PBE gives ordered Zn0.5Cd0.5Bi2O6 (Pm) an enthalpy of mixing ΔH_mix from the Pmn21 end members ZnBi2O6 and CdBi2O6 of 5.965 meV/atom.
rSCAN gives the (100) SnSi5 surface (I-4m2) (slab thickness 7.9 Å, H-passivated) (remark: doubtful: it includes the strain energy of another functional's geometry) a surface energy γ relative to the bulk crystal and gas-phase H2 of 0.126 J/m2.
PBE+D4 gives anticotunnite sodium sulphide (remark: doubtful: it includes the strain energy of another functional's geometry) an enthalpy of formation of -1.08 eV/atom. In experiments on Na2S (Fm-3m), the formation enthalpy is -365 kJ/mol (298 K, thermochemical tables).
PBE+D3 predicts that a nanosheet of BiSbSeTe2 (P2/m) (N = 3 layers) has an electron affinity (EA) of 4.54 eV.
PBE predicts that ZnTlY3As2P2 (Cmm2) has an effective mass of electrons of 0.73 m₀.
CHGNet 0.3.0 (machine-learned potential) predicts that a (001) slab of TiN (titanium mononitride) (d_slab = 6.4 Å) has a γ_surf of 0.85 J/m2.
PBEsol predicts that the (100) NbVSe4 surface (Cmmm) (d_slab = 13.0 Å) has a γ_surf of 0.46 J/m2.
PBE predicts that a (110) slab of CdTe (cadmium telluride) (d_slab = 7.0 Å) has an electron affinity (EA) of 3.81 eV. Experimentally, CdTe (cubic, F-43m) has an electron affinity of 4.28 eV.